Calculated properties

[AM05] TaSbO₅ in Pm, monoclinic: cell volume per atom = 14 Å^3/atom
[vdW-DF2] rocksalt AgI: cell volume per atom = 33 Å^3/atom; vs experimental value: AgI (P6mm): volume = 34.45 Å³/atom (diffraction)
[PET-MAD-S 1.6 (machine-learned potential)] ordered SnTe₀.₅Se₀.₅ in P4/mmm, tetragonal: cell volume per atom = 30 Å^3/atom
[PBEsol] NiTeSe in P3m1: cell volume per atom = 19 Å^3/atom
[PET-OMat-S (machine-learned potential)] Hf₂NbC₃ in Immm, orthorhombic: cell volume per atom = 12 Å^3/atom
[PBEsol] TaVC in P3m1, trigonal: cell volume per atom = 12 Å^3/atom
[PBEsol] AlCu in P4/mmm: cell volume per atom = 13 Å^3/atom; vs experimental value: AlCu (C2/m): volume = 14.03 Å³/atom (diffraction)
[PBE+D3(BJ)] TaWMoS₆ in Cm, monoclinic: cell volume per atom = 18 Å^3/atom